Simulation summary

compound; symmetry; case; experiment; functional; remark; result
CuCr₅Se₈; F4̄3m; +2.4% biaxial strain in (001), no Poisson relaxation; -; DFT (PBEsol); -; computed Eg 0.00 eV
Rb2SiH6; Fm-3m; -; -; DFT (r2SCAN); -; V/N 14.8 A^3/atom
HfO₃; Cmcm; (010) in-plane biaxial strain of +1%; -; MS0; -; median ħω of optical transitions 9.950 eV
Pd3TeSSe4; P3m1; +0.5% biaxial strain in the (0001) plane; -; r²SCAN+D3(BJ); -; "cell parameter a 3.793 Å; c-axis length 14.48 Å; density ρ 7.318 g/cm3; mean NN distance 2.531 Å; smallest first-neighbour distance of palladium 2.480 Å; maximum first-shell bond length around palladium 2.624 Å"
BaSb4O6; P4/mmm; on the lattice of BaV4O6; -; SCAN+rVV10; -; DOS within ~0.4 eV of EF 0.174 states/eV per atom
Hf₂RuPdP₂; I4̄2d; -; -; DFT (r2SCAN); -; formation energy from the elements -0.87 eV atom⁻¹
Pd₇Si; Fm3̄m; -; -; PET-OMat-S (machine-learned potential); -; "longitudinal wave speed cL in a polycrystal 4.612 km/s; transverse sound velocity vt of the polycrystalline aggregate 1.929 km/s; Debye temperature derived from elastic moduli 263.7 K"
HfSn₂S₆; C2/m; -; -; rev-vdW-DF2; -; reciprocal of the direction-averaged inverse hole effective mass 0.555 m_0
wurtzite ZnSe; P63mc; -2.25% uniaxial strain along [1-100]; unstrained ZnSe (wurtzite, P63mc): band gap 2.8 eV; hybrid DFT (HSE06); -; computed Eg 2.31 eV
Mg₂Zn₃S₃Te₂; R3m; -; -; r²SCAN+rVV10; -; V/N 24.1 A^3/atom
TiSOCl₆; P1̄; (001) in-plane biaxial strain of -2%; TiSOCl6 (P-1): a = 6.179, b = 7.675, c = 10.714 Å (140 K, X-ray diffraction, on the paper's own axes); r²SCAN+D3(BJ); -; "cell parameter a 6.027 Å; b-axis length 7.491 Å; c-axis length 10.88 Å; density ρ 2.396 g/cm3; mean NN distance 2.033 Å; smallest first-neighbour distance of sulfur 1.460 Å"
LaLu₂TaO₇; Cmcm; -; -; DFT (r2SCAN); doubtful: two programs disagree under PBEsol; absorption index k at 193 nm 0.908
tetragonal U₃Si; -; -; volume 19.77 Å³/atom (diffraction); DFT (r2SCAN); -; V/N 18.9 A^3/atom
RuGe; Pnma; -; -; rMS-RPBEl; -; DOS within ~0.2 eV of EF 0.789 states/eV per atom
CsSrCO₃F; P6̄m2; -3% biaxial strain in (112̄0), no Poisson relaxation; -; GLLB-SC; doubtful; reciprocal of the direction-averaged inverse hole effective mass 2.742 m_0
L12 HfPt₃; Pm3̄m; -; -; rev-vdW-DF2; -; B0 247 GPa
InGaNSb; Pmmm; -; -; DFT (PBEsol); -; lowest optical phonon frequency at Γ (imaginary shown as negative) -295.7 1/cm
PbH4O2Br2; C2/m; -; -; SG4; -; reciprocal of the direction-averaged inverse hole effective mass 1.505 m_0
EuCuAs; I4₁md; -; -; DFT (PBEsol); -; formation energy from the elements -0.87 eV atom⁻¹
CdS; R3m; 1.5 GPa; CdS (F-43m) at ambient pressure: volume 24.81 Å³/atom (diffraction); Stillinger-Weber (force field); -; V/N 24.2 A^3/atom
GeGaPSe; P3m1; -; -; BLYP+D3; -; "Hill-averaged shear modulus GH 24.68 GPa; VRH Young's modulus 60.34 GPa; stiffness matrix element C11 100.1 GPa; stiffness matrix element C12 17.53 GPa; stiffness matrix element C13 19.19 GPa; stiffness matrix element C33 40.90 GPa"
C14H12N2O4; P-1; at 6 GPa; C14H12N2O4 (P-1) at ambient pressure: volume 9.71 Å³/atom (173 K, diffraction); PET-OMAD-S+D3(BJ) (machine-learned potential); -; V/N 7.1 A^3/atom
PtAg₃; P6₃/mmc; starting from the Cmcm structure; -; EAM (force field); -; V/N 17.5 A^3/atom
3R-AgGaO₂; -; +0.8% uniaxial strain parallel to [0001]; -; LAK; -; me* 0.33 m_0
Cd₄Se₃Te; -; 2D sheet; -; hybrid DFT (HSE06); doubtful: the gap is so narrow that the bands may be inverted; reciprocal of the direction-averaged inverse hole effective mass 0.208 m_0
Bi₂Se₃; C2/m; 2 GPa; Bi2Se3 (R-3m) at ambient pressure: volume 28.38 Å³/atom (diffraction); rev-vdW-DF2; -; V/N 26.7 A^3/atom
CuGaCl₃Br; P1; -; -; hybrid DFT (HSE06); -; computed Eg^dir 3.755 eV
Ca₄Zr₃O₁₀; I4/mmm; -; -; N12; -; V/N 13.8 A^3/atom
ZrVCu₂Ge₄; P4mm; -; -; DFT (PBEsol); -; "DOS within ~0.2 eV of EF 0.287 states/eV per atom; Hill-averaged shear modulus GH 85.19 GPa; VRH Young's modulus 211.9 GPa; stiffness matrix element C11 233.4 GPa; stiffness matrix element C12 98.11 GPa; stiffness matrix element C13 92.94 GPa"
NbMoS₄; R3m; shear strain of +3% between the [112̄0] and [11̄00] directions; -; HSE06+D3(BJ); -; "DOS within ~0.2 eV of EF 0.328 states/eV per atom; strain energy 3.689 meV atom⁻¹; shear stress σs 2.445 GPa"
Ti₆Bi₂P; P6̄2m; -; -; MACE-MPA-0 (machine-learned potential); -; V/N 18.0 A^3/atom
quadruple perovskite SrCu₃Sn₄O₁₂; -; -; -; DFT (r2SCAN); -; "cell parameter a 7.708 Å; density ρ 6.852 g/cm3; mean NN distance 2.036 Å"